Calculated properties

A 2D slab of ordered In<sub>0.5</sub>Ga<sub>0.5</sub>S (uniaxially strained in-plane by -1.5%, normal to a shortest lattice vector) was studied in DFT-LDA, where its computed band gap equals 1.92 eV.
Within DFT (PBE), Co<sub>9</sub>NbTa<sub>2</sub> (P4/mmm) (pressure: 10 GPa) is found to have a change in volume of -3.710 %.
ordered Ta<sub>0.5</sub>Nb<sub>0.5</sub>Co<sub>3</sub> (P4/mmm) (uniaxial strain ε = +1.5% along [001]) was studied in DFT (PBEsol), where its volume equals 11.6 Å³/atom.
Within LAK, MgSn<sub>2</sub>Cd<sub>3</sub>O<sub>6</sub> (P4mm) (remark: doubtful: it includes the strain energy of another functional's geometry) is found to have a formation energy of -1.31 eV/atom.
Within RPBE, HfZr2SiO8 (Pmm2) (on the lattice of HfZr2TiO8) is found to have a computed smallest direct gap of 1.275 eV.
FeB-type titanium monosilicide (+2.25% equibiaxial strain in (001)) was studied in PET-MAD-S 1.6 (machine-learned potential), where its energy relative to the unstrained cell equals 13.50 meV/atom and its mean in-plane stress, positive in tension equals 6.263 GPa.
ZrHfBa<sub>2</sub>O<sub>6</sub> (Fm-3m) was studied in r2SCAN meta-GGA, where its hole mass (harmonic mean over directions) equals 1.201 m_e.
Within GFN1-xTB (tight binding), a 2D slab of ordered W<sub>0.5</sub>Mo<sub>0.5</sub>Se<sub>2</sub> (under an in-plane biaxial strain of +1.5%) is found to have an energy relative to the unstrained cell of 4.712 meV/atom and a mean in-plane stress, positive in tension of 1.536 N/m.
Within GLLB-SC, a 2D slab of WSSe (uniaxially strained by +4% along a shortest lattice vector) is found to have an electron effective mass of 0.28 m_e.
Within DFT (PBEsol), NaCl-type indium monotelluride (pressure: 0.5 GPa) is found to have a volume of 28.7 Å³/atom. In the lab, InTe (Fm-3m) at ambient pressure shows a volume of 29.22 Å³/atom (diffraction).
Within LDA+U, CrWO<sub>6</sub> (P4mm) (remark: doubtful: it relaxed to a cell whose proportions differ from the given one's by over 8%) is found to have a volume of 12.7 Å³/atom.
tungsten disulfide (P6<sub>3</sub>/mmc) (-3% equibiaxial strain in (0001)) was studied in PBE0, where its computed smallest direct gap equals 3.574 eV. Experimentally, unstrained WS2 (P63/mmc) has a smallest direct gap of 2.0 eV (300 K, A exciton transition energy, exciton binding not added).
Ni<sub>3</sub>Pt<sub>2</sub>Co<sub>3</sub> (P-4m2) (+1.6% equibiaxial strain in (001)) was studied in DFT-LDA, where its volume equals 11.5 Å³/atom.
Al<sub>2</sub>BiLuO<sub>6</sub> (Fm-3m) was studied in PW91, where its hole mass (harmonic mean over directions) equals 0.905 m_e.
Within TPSS, TaSi<sub>4</sub>C<sub>5</sub> (R3m) is found to have a density of states within about 0.2 eV of the Fermi level of 0.263 states/eV per atom.
Within r2SCAN meta-GGA, LaBi2FeO6 (R3) is found to have a magnetic moment of 0.50 μB/atom.
Within DFT (PBE), AlGaNAs (Pmm2) is found to have a density of states within about 0.2 eV of the Fermi level of 0.153 states/eV per atom and a mean Fermi velocity of 4.497 10⁵ m/s.
vanadium nitride (P4/nmm) (pressure: 4 GPa) was studied in LDA (VWN), where its computed band gap equals 0.00 eV. As measured, VN (NaCl type, Fm-3m) at ambient pressure has a band gap of 0 eV (a metal, no gap).
Within GFN1-xTB (tight binding), a 2D slab of ordered PtS<sub>0.5</sub>Se<sub>1.5</sub> (under an in-plane biaxial strain of +1.2%) is found to have an energy relative to the unstrained cell of 2.474 meV/atom and a mean in-plane stress, positive in tension of 0.829 N/m.
Within PET-OMat-S (machine-learned potential), VTaGe<sub>2</sub> (R-3m) (remark: not the ground state; without LO-TO splitting) is found to have a highest zone-center phonon of 270 cm-1.
W3MoS2Se6 (Pm) (-1.5% uniaxial strain along [010]) was studied in PET-MAD-S 1.6+D3(BJ) (machine-learned potential), where its energy relative to the unstrained cell equals 2.591 meV/atom and its uniaxial stress, positive in tension equals -2.858 GPa.
Within mBJ, SrCdS2O8 (Amm2) (remark: doubtful) is found to have a hole mass (harmonic mean over directions) of 5.186 m_e.
Within DFT (PBE), CuAu-ordered In<sub>0.5</sub>Ga<sub>0.5</sub>Sb (remark: doubtful) is found to have an elastic constant C13 of 29.48 GPa, an elastic constant C33 of 62.80 GPa and an elastic constant C44 of 28.79 GPa.
Within DFT (PBE), a sheet of GeS (on the lattice of GeSe) is found to have an ionization potential of 5.24 eV.
Within PBE+D3, Al<sub>2</sub>InP<sub>3</sub> (P3m1) is found to have a computed band gap of 1.30 eV.
ordered Sn<sub>0.25</sub>Si<sub>0.75</sub> (R3m) was studied in HSE06@PBE, where its computed band gap equals 0.68 eV.
Ni<sub>2</sub>CoFe (Fm-3m) was studied in DFT (PBEsol), where its density of states within about 0.2 eV of the Fermi level equals 1.761 states/eV per atom, its mean Fermi velocity equals 1.908 10⁵ m/s, its spin polarisation near the Fermi level equals -81.86 % and its largest spin moment on one atom equals 2.702 μB.
Within SCAN, sodium indate (P4mm) is found to have a computed band gap of 0.00 eV. Experiment gives NaInO2 (rhombohedral delafossite, R-3m) a band gap of 3.9 eV (powder, diffuse reflectance spectroscopy).
Within r²SCAN+rVV10, Ta2VC3 (P-6) is found to have a density of states within about 0.2 eV of the Fermi level of 0.421 states/eV per atom.
Co<sub>2</sub>PdMn (P4mm) (uniaxial strain ε = -0.75% along [001]) was studied in DFT (PBE), where its density of states within about 0.2 eV of the Fermi level equals 1.229 states/eV per atom, its spin polarisation near the Fermi level equals -29.99 %, its largest spin moment on one atom equals 3.416 μB, its energy relative to the unstrained cell equals 0.124 meV/atom and its uniaxial stress, positive in tension equals -0.455 GPa.
Within SevenNet-0 (machine-learned potential), copper(II) selenide (P4<sub>2</sub>/mmc) is found to have a volume of 21.7 Å³/atom. Experiment gives CuSe (P63/mmc) a volume of 19.31 Å³/atom (diffraction).
Ga<sub>8</sub>P<sub>3</sub>As<sub>2</sub>Sb<sub>3</sub> (Pm) (+2.4% (100) biaxial strain, out-of-plane dimension fixed) was studied in DFT (PBE), where its mean distance to the nearest neighbour equals 2.508 Å, its shortest distance from Sb to its first shell of neighbours equals 2.625 Å and its longest distance from Sb to its first shell of neighbours equals 2.727 Å.